Simulation summary

Co2MnMoO8 [C2/m, #12] | DFT-r2SCAN | max. atomic spin moment ms 2.950 μ_B
Nb2TiVO8 [Cm, #8] | HSE06+D3(BJ)-ATM | max. atomic spin moment ms 1.402 μ_B
CuFeC2O6 [R-3, #148], (0001) in-plane biaxial strain of -2.25% | B3LYP | max. atomic spin moment ms 3.934 μ_B
Li3SbNi2O6 [C2/m], C2/m order with 67% unlike pairs | HSEsol | max. atomic spin moment ms 1.686 μ_B; vs measured: Li3SbNi2O6 (C2/m): ordered moment = 1.62 μB (for Ni, low-temperature neutron powder diffraction)
MgMnOSe [Pm, #6], (010) in-plane biaxial strain of -1% | DFT-PBE | max. atomic spin moment ms 3.891 μ_B | energy difference ΔE with respect to the unstrained lattice 1.548 meV atom⁻¹ | mean in-plane stress σ∥ (positive = tensile) -1.624 GPa
alpha-MnSO4, ferromagnetic order | r2SCAN+rVV10 | max. atomic spin moment ms 4.597 μ_B; vs measured: MnSO4 (Cmcm): ordered moment = 4.8 μB (for Mn, 4.2 K, neutron powder diffraction)
Mn2SSe [P4mm, #99], (001) in-plane biaxial strain of +1.5% | DFT (LDA) | max. atomic spin moment ms 3.729 μ_B
Nd2CuO4 [Fmmm] | DFT-HSE06 | max. atomic spin moment ms 2.866 μ_B; vs measured: Nd2CuO4 (I4/mmm): ordered moment = 1.3 μB (for Nd, 0.4 K, neutron diffraction)
BaFe3NiC [P6/mmm, #191] | DFT-PBE | max. atomic spin moment ms 2.010 μ_B
Li3CrFe4O8 [C2/m, #12] | PBE+U | max. atomic spin moment ms 4.260 μ_B
Ba3FeNiO6 [R-3c, #167] | PBE+U | max. atomic spin moment ms 4.230 μ_B
Cr2TlO5 [Pmn21, #31] | PBE+U | max. atomic spin moment ms 2.070 μ_B
CoO [I-4m2, #119] | PBE+U | max. atomic spin moment ms 2.553 μ_B; vs measured: CoO (rock salt, Fm-3m): ordered moment = 3.8 μB (for Co)
AuNi2 [I4/mmm, #139], ferromagnetic (100) sheets with alternating magnetization | DFT-PBE | max. atomic spin moment ms 0.000 μ_B
WCrO6 [P4/mmm, #123] | DFT-PBE (remark: doubtful) | max. atomic spin moment ms 0.083 μ_B
GeCrTe3, nanosheet | DFT-PBE | max. atomic spin moment ms 2.791 μ_B
SrBiFeMnO6 [R3, #146], -4.5% strain along the [0001] axis, no transverse cell relaxation | DFT-PBE | max. atomic spin moment ms 3.806 μ_B | energy difference ΔE with respect to the unstrained lattice 18.52 meV atom⁻¹ | uniaxial stress (tension positive) -10.97 GPa
LiMnRhF6 [P42nm, #102] | PBE+U | max. atomic spin moment ms 4.660 μ_B
TiBr2 [Fm-3m, #225] | DFT (LDA) | max. atomic spin moment ms 2.154 μ_B
LaY3Mn4O12 [P-42m, #111] | DFT-r2SCAN | max. atomic spin moment ms 3.770 μ_B
CaFe2As2O8 [P1, #1] | PBE+U | max. atomic spin moment ms 3.740 μ_B
BiNiO3 [R3c, #161], (11-20) in-plane biaxial strain of +4.5% | DFT-PBE | max. atomic spin moment ms 0.645 μ_B | energy difference ΔE with respect to the unstrained lattice 22.29 meV atom⁻¹ | mean in-plane stress σ∥ (positive = tensile) 6.530 GPa; vs measured: unstrained BiNiO3 (P-1): ordered moment = 1.76 μB (for Ni, 5 K, neutron powder diffraction)
V6RhCo6Ga16 [Fm-3m, #225] | DFT-PBE | max. atomic spin moment ms 0.210 μ_B
K3Na11Co2O9 [P3, #143] | DFT-r2SCAN | max. atomic spin moment ms 2.580 μ_B